tin disulfide (Fd-3m, #227); DFT (PBEsol); volume per atom: 23.2 Å³/atom
HgSnSe (Cmme, #67), -2% (001) biaxial strain; DFT-LDA; volume per atom: 24.0 Å³/atom
Ni3S (Cmcm, #63); BEEF-vdW; volume per atom: 12.1 Å³/atom
SrZrAu2Zn2 (P-3m1); HSE06 hybrid DFT; volume per atom: 21.9 Å³/atom
MgHg2Zn3S6 (P3m1, #156); r2SCAN meta-GGA; volume per atom: 22.1 Å³/atom
Fr2Na3Br5 (C2/m); r2SCAN meta-GGA; volume per atom: 36.3 Å³/atom
tristrontium tungstate (C2/m, #12); vdW-DF; volume per atom: 15.6 Å³/atom
MgCd3Se4 (C2/m, #12); PET-OMat-S (machine-learned potential); volume per atom: 23.1 Å³/atom
Ti4Cr (I4/m, #87); CHGNet 0.3.0 (machine-learned potential); volume per atom: 15.9 Å³/atom
Cu2ZnHfS4 (I-42m, #121); PBEsol+U; volume per atom: 19.1 Å³/atom
GaSbTa2O8 (P2); HSE06 hybrid DFT; volume per atom: 12.0 Å³/atom
RbScPH (P63mc); r2SCAN meta-GGA; volume per atom: 26.1 Å³/atom
PtAg2Cu3 (P-6m2); EAM (force field); volume per atom: 14.2 Å³/atom
LiPd5As (P4/mmm); r2SCAN meta-GGA; volume per atom: 15.4 Å³/atom
Ga4P3As (P3m1); HSE06 hybrid DFT; volume per atom: 21.0 Å³/atom
BaSnTe (P-6m2, #187); N12; volume per atom: 34.1 Å³/atom
In2Ga3P2As3 (R3m, #160); DFT-LDA; volume per atom: 23.2 Å³/atom
Cd5MgSTe5 (P3m1); r2SCAN meta-GGA; volume per atom: 33.3 Å³/atom
Ta2Nb3W (R-3m, #166); DFT (PBEsol); volume per atom: 17.9 Å³/atom
Au3In (P63/mmc, #194); DFT (PBEsol); volume per atom: 17.9 Å³/atom; vs measured: Au3In (Pmmn): volume 17.98 Å³/atom (diffraction)
tricobalt nitride (P6322, #182); HSE06 hybrid DFT (remark: doubtful); volume per atom: 11.1 Å³/atom
Y4ZrNbZn6 (C2/m, #12); DFT (PBEsol); volume per atom: 19.8 Å³/atom
K2InGaH4 (Amm2, #38); r2SCAN meta-GGA; volume per atom: 19.8 Å³/atom
CdZn3Hg2S5Se (Cm, #8), +3.6% (001) biaxial strain; r2SCAN meta-GGA; volume per atom: 23.9 Å³/atom
Hf4PdAg (Cmmm); MACE-MPA-0 (machine-learned potential); volume per atom: 20.0 Å³/atom
Pt2IrCu3 (P4/mmm); HISS; volume per atom: 13.3 Å³/atom
KGaSn (P63/mmc, #194); r2SCAN meta-GGA; volume per atom: 32.9 Å³/atom
ZnGa2SiAs4 (I-42m); DFT-LDA; volume per atom: 21.5 Å³/atom
RbFeS2 (C2/c, #15); HSE06 hybrid DFT; volume per atom: 28.5 Å³/atom
3R-niobium disulfide; HSE06+D3(BJ); volume per atom: 18.1 Å³/atom
InGa3As2Sb2 (R3m, #160), -1.5% (11-20) biaxial strain; DFT (PBEsol); volume per atom: 26.5 Å³/atom
ScInN2 (Pmmn, #59), -3% axial strain in the [001] direction; DFT (PBEsol); volume per atom: 11.7 Å³/atom